rev-vdW-DF2 predicts that MnPS3 (C2/m, #12) (shear strain of +3.6% between the [010] and [100] directions) has a maximum local spin moment of 4.152 μ_B, a strain energy of 2.617 meV per atom and a τ of 1.182 GPa. When unstrained MnPS3 (monoclinic layered, antiferromagnetic, C2/m) is measured, the ordered moment is 4.43 μB (for Mn, neutron powder diffraction). DFT-PBE predicts that Mg3Mn4Al2 (P-1, #2) has a maximum local spin moment of 2.810 μ_B. DFT-r2SCAN predicts that RbNa2Mn2F7 (I4/mmm, #139) has a maximum local spin moment of 4.580 μ_B. DFT-r2SCAN gives Mn5InO7 (P63/mmc, #194) a maximum local spin moment of 4.460 μ_B. DFT-PBE gives Mn3TeO6 (R-3, #148) (+2% (0001) biaxial strain) (remark: not the ground state) a maximum local spin moment of 4.466 μ_B, a strain energy of 5.314 meV per atom and an average in-plane stress (tensile positive) of 3.582 GPa. DFT-PBE predicts that MnCoF4 (Cmm2) (+1.6% uniaxial strain along [010]) has a maximum local spin moment of 4.548 μ_B, a strain energy of 0.974 meV per atom and a longitudinal stress in uniaxial tension (+) or compression (−) of 1.971 GPa. DFT-PBEsol gives LiSrTiH6 (F-43m, #216) a maximum local spin moment of 0.642 μ_B. DFT-PBEsol predicts that WTi3O8 (C222, #21) (+3% (010) biaxial strain) has a maximum local spin moment of 0.191 μ_B and an average in-plane stress (tensile positive) of 8.660 GPa. PBE+U gives K3Co2NiF9 (R-3m, #166) a maximum local spin moment of 2.800 μ_B. DFT-PBE gives MnPt6Si (P4/mmm, #123) (remark: not the ground state; doubtful) a maximum local spin moment of 3.851 μ_B. DFT-HSE06 predicts that Pb2TiRuO6 (Fm-3m, #225) has a maximum local spin moment of 1.172 μ_B. PBE+D3(BJ) predicts that MnBi2Te4 (R-3m, #166) (-4.5% uniaxial strain parallel to [11-20]) has a maximum local spin moment of 4.142 μ_B, a strain energy of 10.68 meV per atom and a longitudinal stress in uniaxial tension (+) or compression (−) of -2.515 GPa. In experiments on unstrained MnBi2Te4 (R-3m), the ordered moment is 4.04 μB (for Mn, 10 K, neutron powder diffraction). DFT-PBEsol gives SmCo2Al3 (P6/mmm, #191) (+1.5% equibiaxial strain in (0001), other strain components zero) a maximum local spin moment of 5.401 μ_B and an average in-plane stress (tensile positive) of 3.299 GPa. PBE+U predicts that Gd2Y6Rh5C12 (C2/m, #12) has a maximum local spin moment of 6.880 μ_B. DFT-PBE predicts that CdMnS2 (Cm, #8) has a maximum local spin moment of 4.218 μ_B. r2SCAN+rVV10 gives CrBr2 (C2/m, #12) (P = 6 GPa) (remark: not the ground state) a maximum local spin moment of 3.501 μ_B. DFT-r2SCAN predicts that FeCo3Ge2O8 (C2/m, #12) has a maximum local spin moment of 3.650 μ_B. PBE+U gives Fe6PbO8 (I4/mmm, #139) a maximum local spin moment of 3.730 μ_B. DFT-PBE gives LaFe4C4 (P42/nmc, #137) a maximum local spin moment of 0.400 μ_B. DFT-PBEsol predicts that RbMnSb (P4/nmm) has a maximum local spin moment of 3.769 μ_B. In the lab, it shows an ordered moment of 4.22 μB (for Mn, at 9.9 K, by neutron diffraction). DFT-PBE gives LiCoF4 (P21/c, #14) (+1% uniaxial strain parallel to [010]) a maximum local spin moment of 3.017 μ_B, a strain energy of 0.049 meV per atom and a longitudinal stress in uniaxial tension (+) or compression (−) of 0.479 GPa. Experimentally, LiCoF4 (P21/c) has an ordered moment of 3.62 μB (for Co, at 2 K, by neutron diffraction, on a powder). mBJ predicts that ilmenite-type MnSnO3 (+3% equibiaxial strain in (0001), other strain components zero) has a maximum local spin moment of 4.627 μ_B. PBE+U predicts that Ag2Ni3VO8 (Cc, #9) has a maximum local spin moment of 1.760 μ_B. DFT-PBE predicts that Mn4Co8Ga3Ge (R-3m, #166) has a maximum local spin moment of 2.830 μ_B.